DFT results

At the HSE06 level, CaBi2SO3 (Cm) shows a calculated energy gap of 2.76 eV.
At the MACE-MPA-0 (machine-learned potential) level, AuNiRh₄ (P4/mmm) shows a cell volume per atom of 14.3 Å3/atom.
At the WC level, Sc2SbSe (R-3m) shows a ΔE_f of -1.34 eV/atom.
According to PBEsol, Ga₂GeTe₄ (C2/m) has a ΔE_f of -0.13 eV/atom.
At the PET-OMat-S (machine-learned potential) level, B₆InTi₂ (R3̄m) (remark: without LO-TO splitting) shows a highest-frequency Γ mode without LO–TO splitting of 899 1/cm.
At the TASK level, Ba₂InO₆Ru (Fm3̄m) (remark: not the ground state) shows a total magnetic moment per atom of 0.30 Bohr magnetons per atom.
At the r2SCAN level, Hg₂MgSe₃ (Cm) shows a cell volume per atom of 28.4 Å3/atom.
At the r2SCAN level, SbTe₂ (C2/m) (remark: without LO-TO splitting) shows a highest-frequency Γ mode without LO–TO splitting of 168 1/cm.
At the HSE06 level, AgAlTi₆ (P6̄m2) (remark: doubtful: it includes the strain energy of another functional's geometry) shows a ΔE_f of -0.03 eV/atom.
According to LDA, In3GaSe3S (R3m) has a cell volume per atom of 26.3 Å3/atom.
According to MACE-MPA-0 (machine-learned potential), HfIrRhSc (F4̄3m) has a ΔE_f of -1.00 eV/atom.
At the r2SCAN+D3(BJ)-ATM level, LiNa₅O₆ (R32) shows an average ε_∞ of 2.475, a zero-frequency electronic refractive index (directional average) of 1.573 and a linear birefringence (e-ray index minus o-ray index) of 0.197.
At the PET-OMat-S (machine-learned potential) level, FeMnPt₂ (I4̄m2) (remark: without LO-TO splitting) shows a highest-frequency Γ mode without LO–TO splitting of 241 1/cm.
At the PBEsol level, Hg₅S₃Se₂ (R3m) (remark: metallic, and in good metals electrons carry most of the heat; the lattice part leaves out scattering by electrons, so may be too high) shows a lowest Γ-point phonon frequency excluding acoustic modes (imaginary reported as negative) of 18.02 1/cm, an average κ_L at room temperature of 0.752 W m⁻¹ K⁻¹, an in-plane (⊥ c) lattice thermal conductivity at room temperature of 0.816 W m⁻¹ K⁻¹ and an orientation-averaged phonon thermal conductivity at room temperature for isotopically pure material of 0.754 W m⁻¹ K⁻¹.
According to r2SCAN, CuIn₃Sc₃Si₂ (P6̄2m) has a near-Fermi-level density of states (DOS, window half-width ≈ 0.2 eV) of 0.532 states/eV per atom.
At the PBEsol level, Ca2TaNO3 (Cmcm) (on the lattice of Sr2TaNO3) shows a lowest Γ-point phonon frequency excluding acoustic modes (imaginary reported as negative) of -164.8 1/cm.
According to HSE06, YVS4 (I41/a) has a mass per unit volume of 3.442 g/cm³, a ⟨d_NN⟩ of 2.258 angstrom, an a-axis length of 6.073 angstrom, a unit-cell parameter c of 14.03 angstrom and an average first-shell bond length around the S site of 2.145 angstrom.
According to evGW0@PBEsol, AlInN₄Sc₂ (P2/m) (under uniaxial strain of +2.4% in the [100] direction) has a calculated energy gap of 2.82 eV.
At the HSE06+D3 level, cubic strontium chloride shows an a-axis length of 6.971 angstrom, a mass per unit volume of 3.108 g/cm³, a ⟨d_NN⟩ of 3.019 angstrom, a shortest Cl–neighbor distance in the first coordination shell of 3.019 angstrom and a longest Cl–X distance (X = first-shell neighbor) of 3.019 angstrom. As measured, SrCl2 (Fm-3m) has a = 6.98 Å (C1 (fluorite or antifluorite type)) and a density of 3.05 g/cm³ (given as specific gravity).
At the PBEsol level, MgSSb (Pmn2₁) shows a near-Fermi-level density of states (DOS, window half-width ≈ 0.2 eV) of 0.277 states/eV per atom, a Hill shear modulus of 20.78 GPa, a Young's modulus E in the Hill approximation of 55.19 GPa, an unscreened plasma energy averaged over polarisation directions of 3.716 eV, a direction-averaged ρλ of 25.68 10⁻¹⁶ Ω m² and a Hill-averaged Poisson ratio of 0.328.
At the HSEsol+SOC level, Al₃NiTa₂ (P6₃/mmc) shows a near-Fermi-level density of states (DOS, window half-width ≈ 0.4 eV) of 0.303 states/eV per atom.
At the LDA level, CuIn (P63/mmc) (+1.5% uniaxial strain along [1-100]) shows a lowest Γ-point phonon frequency excluding acoustic modes (imaginary reported as negative) of 110.2 1/cm.
According to r2SCAN, Cd3S2Se (P63mc) has a cell volume per atom of 26.5 Å3/atom.
According to LDA, As₂H₂K₃RbZn₂ (Pm) (under uniaxial strain of -3.6% in the [001] direction) has a calculated E_g (direct) of 1.806 eV.
According to r2SCAN, Br₅K₂MoO (I4mm) (remark: without LO-TO splitting) has a highest-frequency Γ mode without LO–TO splitting of 975 1/cm.
At the PBEsol+D3(BJ) level, Al₂As₂BiIn (P3m1) (remark: without LO-TO splitting) shows a highest-frequency Γ mode without LO–TO splitting of 364 1/cm.
According to HSE06, Co₄NbNi (F4̄3m) (in the unit cell of NbIrCo₄) has a near-Fermi-level density of states (DOS, window half-width ≈ 0.2 eV) of 0.649 states/eV per atom, a spin polarization ratio near the Fermi energy of -57.06 % and a maximum site-projected spin moment of 2.146 Bohr magnetons.
According to BEEF-vdW, As₂OS₂ (Cmc2₁) (remark: doubtful: it relaxed to a cell whose proportions differ from the given one's by over 8%) has a ΔE_f of -0.42 eV/atom.
At the LDA+U level, Ruddlesden-Popper strontium orthotitanate shows a cell volume per atom of 13.0 Å3/atom. Experimentally, it has a volume of 13.58 Å³/atom (diffraction).
According to HSE06, AlFK₂O₂ (P3̄m1) has a conduction-band effective mass of 0.44 m_0.
At the r2SCAN level, LiGaSiSe4 (I-4) shows a static k value of 8.0.
According to PBEsol, In₃Pd₂ (P3̄m1) (uniaxial [0001] strain of +2.4%, laterally clamped) has a near-Fermi-level density of states (DOS, window half-width ≈ 0.2 eV) of 0.298 states/eV per atom and a uniaxial stress (tension positive) of 4.091 GPa.